With r²SCAN+rVV10, we obtain for SeO (P2₁) a magnetic moment per atom of 0.00 μ_B/atom.

Calculations on Zn3MoO6 (P31m) with r²SCAN yield a K_0 of 48 GPa.

With r²SCAN+rVV10, we obtain for ScAg3GaBi3 (P4/mmm) (no spin) a cell volume per atom of 23.4 Å3/atom.

With r²SCAN, we obtain for the (100) surface of Mo2O3 (P4/mbm) a vacuum work function of 5.66 eV.

Calculations on ThB (Cmcm) with r²SCAN yield a ρ of 9.75 g cm⁻³, an E_compound − E_competing phases of 74 meV atom⁻¹, an atomisation energy per atom of 6.38 eV per atom and a N(E_F) of 0.81 per eV per atom.

Calculations on a NaSrMgBiTe(110) slab (P4/nmm) with r²SCAN+rVV10 yield a surface energy of 0.58 J/m2.

Calculations on TiSn₃Sb₅ (P222₁) (spin-restricted) with r²SCAN+rVV10 yield a ρ of 6.71 g cm⁻³, an atomisation energy per atom of 3.27 eV per atom and a N(E_F) of 0.446 per eV per atom.

With derived from DFT (r²SCAN), we obtain for RaAu2SnS4 (Pban) (start: r²SCAN) an energy gap E_g of the r²SCAN calculation used as input to G₀W₀ of 1.96 eV.

With r²SCAN, we obtain for TiIn₂Sn (P4/mmm) (remark: the magnetic order is undecided) a magnetic moment per atom of 0.00 μ_B/atom.

Calculations on the (001) surface of CsCuGeS4 (P42/mnm) with r²SCAN yield an ionization energy of 4.68 eV.

With r²SCAN+rVV10, we obtain for Al2ZrS5 (P3m1) a formation energy of -1.44 eV per atom.

With r²SCAN+rVV10, we obtain for Cu₅Se₃ (P2₁) a ρ of 6.91 g cm⁻³, an E_compound − E_competing phases of 23 meV atom⁻¹, an atomisation energy per atom of 3.74 eV per atom and a N(E_F) of 0.70 per eV per atom.

With r²SCAN, we obtain for Zr₂Nb₄Mn₇ (R3̄m) a shear modulus of 78 GPa and a tensile modulus of 188 GPa.

With r²SCAN+U, we obtain for Li₂NiGeO₄ (Imma) a shear modulus of 96 GPa and a tensile modulus of 237 GPa.

Calculations on Ru₂Cu₄Si (Cm) with r²SCAN yield a cell volume per atom of 12.2 Å3/atom.

With r²SCAN+rVV10, we obtain for the (110) surface of InSn2Sb (Pmmn) a surface energy of 0.68 J/m2.

Calculations on paramontroseite VO₂ (Pnma) with r²SCAN+U yield a K_0 of 146 GPa. Experimentally, VO2 (monoclinic M1, P21/c) has a bulk modulus of 194 GPa (single crystal, 300 K, single-crystal XRD equation of state).

With r²SCAN, we obtain for the (110) surface of CuScCr4S8 (F-43m) a surface energy of 0.83 J/m2.

With r²SCAN, we obtain for ordered In₀.₄Ga₀.₆N (C2) a cell volume per atom of 12.9 Å3/atom.

Calculations on a NaBaTaReO₆(110) slab (F4̄3m) with GGA-PBEsol yield a vacuum work function of 4.24 eV.

With r²SCAN, we obtain for Zr₂TiN₄ (Pca2₁) (spin-restricted) a formation energy of -1.73 eV per atom.

With G0W0 with the Bethe-Salpeter equation (from r²SCAN), we obtain for Li₄Si₃(BF₄)₄F₁₂ (R3) a calculated optical band gap (G0W0-BSE) of 11.27 eV, a lowest zero-momentum exciton energy E_X (G0W0/BSE) of 11.27 eV and a calculated binding energy of the exciton associated with the optical gap of 2.22 eV.

Calculations on Mn₂Be (I4/mcm) (double counting: fixed, bands: pbesol, kelvin: 600) with PBEsol+DMFT at 600 K with a fixed double counting, paramagnetic yield a PM-state E_gap (DMFT) of 0.0 eV, a DMFT mass enhancement of 1.56, a DMFT Sommerfeld coefficient C_el/T per formula unit of 10.6 mJ/(mol K²), a largest PM-state long-lived site magnetic moment along one axis calculated with DMFT of 0.44 μ_B and a max. local √⟨m_z²⟩ (DMFT) of 2.04 μ_B.

With r²SCAN, we obtain for Ca₂GaPN₄ (I4̄) a formation energy of -1.07 eV per atom.